Simulation summary

wurtzite indium monophosphide(10-10) surface [P63mc], 7.3 Å thick film | PBEsol | E_vac − E_VBM: 5.22 eV [experimental value: InP (F-43m): ionisation energy = 5.7 eV (sum of gap and electron affinity)]
BiSbSe2Te [R3m], sheet, 1 layer | r2SCAN+D3(BJ) | E_vac − E_VBM: 5.77 eV
ordered Sn0.5Ge0.5N(010) surface [Ima2], 3.9 Å thick film | PBEsol | E_vac − E_VBM: 5.00 eV
ordered GeS0.5Se0.5 [Pmc21], freestanding sheet, 2L | vdW-DF (remark: doubtful) | E_vac − E_VBM: 4.66 eV [experimental value: GeS0.5Se0.5 (alloy, Pnma): ionisation energy = 5.6 eV (XPS)]
titanium(IV) oxide-II(100) surface, 9.1 Å thick film | r²SCAN | E_vac − E_VBM: 8.18 eV [experimental value: TiO2 (anatase, I41/amd): ionisation energy = 7.3 eV (valence band maximum relative to vacuum)]
Ga2AlAs3(11-20) surface [P3m1], 6.0 Å thick film | HSE06@PBE | E_vac − E_VBM: 5.55 eV
ordered Zr0.5Ti0.5O2, (100) surface slab, with a thickness of about 8 Å | rSCAN | E_vac − E_VBM: 7.19 eV
Be2CaAs2(11-20) surface [P-3m1], 5.8 Å thick film | r²SCAN | E_vac − E_VBM: 4.35 eV